Computed values

HfTa5C3Ge3 (P3m1, no. 156)
functional: PBEsol
volume: 16.8 Å³ per atom

Ga5PAs4 (Imm2, no. 44)
functional: optB88-vdW
volume: 23.4 Å³ per atom

Cu4Cl2IBr (I-4)
functional: PBEsol
volume: 21.4 Å³ per atom

SrN (C2/m, no. 12)
functional: PBEsol
volume: 20.8 Å³ per atom

SrSbAsO6 (P-31c, no. 163)
functional: SevenNet-l3i5 (machine-learned potential)
volume: 14.0 Å³ per atom

LuYO4 (Cm, no. 8)
functional: PBEsol
volume: 12.3 Å³ per atom

RbFeCl3 (Pm-3m, no. 221), under uniaxial strain of +0.75% in the [001] direction
functional: PBEsol
volume: 23.0 Å³ per atom

C8H6CrO4 (P-1, no. 2)
functional: r2SCAN+rVV10
volume: 10.9 Å³ per atom
lab value: volume 11.65 Å³/atom (137 K, diffraction)

BaPdZn3 (Pm-3m), at 4 GPa
functional: LDA
volume: 20.6 Å³ per atom

Sn2TiPbO6 (P4mm, no. 99)
functional: PBEsol
volume: 13.5 Å³ per atom

Rb2Li4UO6 (P-3m1, no. 164)
functional: PBEsol+U+D3(BJ)
volume: 13.2 Å³ per atom

HfTi4MoSi4 (P4/m, no. 83), under uniaxial strain of +2.4% in the [110] direction
functional: PBEsol
volume: 15.2 Å³ per atom